Calculated properties

With DD-PBE0, we obtain for Cu4SiGeS6 [P1] a computed E_g of 1.1 eV. Calculations on PtCd15 [No. 187] with rVV10 yield a computed E_g of 0.0 eV. With HSE06@PBE, we obtain for MgGeO3 [No. 99] a computed E_g of 3.3 eV. As measured, MgGeO3 (Pbca) has an optical gap of 5.68 eV (polycrystal, 295 K, diffuse reflectance). Calculations on Ta4RhNi [No. 97] (on the lattice of Ta4RhSn) with SOGGA11 yield a computed E_g of 0.0 eV.